Computed values

At the r²SCAN level, CsCl-type PrHg shows a B<sub>0</sub> of 61 GPa. At the r²SCAN+rVV10 level, K3Ca2US6 [C2/m] shows a mean atoms-in-molecules (AIM) charge on K of 0.80 e, a mean atoms-in-molecules (AIM) charge on Ca of 1.52 e, a mean atoms-in-molecules (AIM) charge on U of 2.21 e and a mean atoms-in-molecules (AIM) charge on S of -1.28 e. At the r²SCAN level, BaPd<sub>2</sub>Al [Pmmn, No. 59] shows a number of 5p electrons per barium atom in filled states of 6.0, a centroid of the occupied Ba 5p PDOS (E<sub>F</sub> = 0) of -13.88 eV, a number of 4d electrons per palladium atom in filled states of 9.5, a centroid of the occupied Pd 4d PDOS (E<sub>F</sub> = 0) of -3.17 eV, a number of 3p electrons per aluminum atom in filled states of 2.3 and a centroid of the occupied Al 3p PDOS (E<sub>F</sub> = 0) of -2.69 eV. According to r²SCAN, the 99Ru Mössbauer spectrum of Sc<sub>4</sub>MgRu<sub>3</sub> [P4/mmm, No. 123] has an average isomer shift relative to Ru metal of -0.07 mm/s. At the r²SCAN level, NbON [Fdd2, No. 43] shows a calculated bandgap of 1.44 eV. When NbON (P21/c) is measured, the optical gap is 2.1 eV (at an unstated temperature, on a film). At the r²SCAN level, TaNbP [Pnma] shows a C44 of 135 GPa, a C55 of 74.5 GPa and a C66 of 135 GPa. According to r²SCAN, Y<sub>3</sub>Mg<sub>3</sub>CuZnGa [P-6, No. 174] (remark: metallic, and in good metals electrons carry most of the heat) has a Pugh's ratio B/G of 1.77, a longitudinal sound velocity v<sub>L</sub> of 4.95 km s⁻¹, a transverse wave speed c<sub>T</sub> of 2.81 km s⁻¹, a Debye velocity of 3.12 km s⁻¹, a T<sub>D</sub> of 331 K and a minimum lattice contribution to the thermal conductivity of 0.74 W/m-K. At the r²SCAN level, Mg<sub>3</sub>In [I4/mmm, No. 139] shows a mean atoms-in-molecules (AIM) charge on Mg of 1.10 e and a mean atoms-in-molecules (AIM) charge on In of -3.30 e.